SevenNet-l3i5 (machine-learned potential) gives CuBa2LiO4 (P4/mmm, No. 123) a mean atomic volume of 15.9 Å^3/atom.
DFT (PBEsol) predicts that Zn3SSe2 (P3m1) has a mean atomic volume of 21.3 Å^3/atom.
mBEEF predicts that AgIrHfSc (F-43m, No. 216) has a mean atomic volume of 17.9 Å^3/atom.
r2SCAN meta-GGA predicts that NaH2N (Cm, No. 8) has a mean atomic volume of 9.5 Å^3/atom. As measured, NaH2N (Fddd) has a volume of 11.79 Å³/atom (diffraction).
PET-OMat-S (machine-learned potential) predicts that PtRh2V (Ama2, No. 40) has a mean atomic volume of 14.1 Å^3/atom.
r2SCAN meta-GGA predicts that ordered Mg0.25Cd0.5Zn0.25Se (Amm2, No. 38) has a mean atomic volume of 26.6 Å^3/atom.
DFT (PBEsol) predicts that Ga2AlLa3Ba3Si3 (C2, No. 5) has a mean atomic volume of 28.7 Å^3/atom.
PET-OMat-S (machine-learned potential) gives CoNi2Ga (P4/mmm) a mean atomic volume of 11.5 Å^3/atom.
rVV10 gives Sc2O2Se (P-3m1) (-1% uniaxial strain along [0001]) a mean atomic volume of 14.7 Å^3/atom.
DFT (PBEsol) gives AlCsS2 (C2/c, No. 15) (uniaxial strain ∥ [010]: +0.8%) a mean atomic volume of 30.2 Å^3/atom.
r2SCAN meta-GGA gives CrB-type YGe a mean atomic volume of 22.7 Å^3/atom.
SG4 gives CuCo4Sc5 (P4/mmm, No. 123) a mean atomic volume of 15.0 Å^3/atom.
r2SCAN meta-GGA gives antimonic sulfide (C2/c, No. 15) a mean atomic volume of 25.3 Å^3/atom.
r2SCAN+rVV10 predicts that AlMn2Ge (I4mm, No. 107) (uniaxial strain ∥ [110]: +2%) has a mean atomic volume of 13.4 Å^3/atom.
SCAN predicts that AlCs2Br5 (P4/mmm, No. 123) has a mean atomic volume of 38.3 Å^3/atom.
MACE-MPA-0 (machine-learned potential) gives BaSr2SnN (P4/mmm) a mean atomic volume of 31.9 Å^3/atom.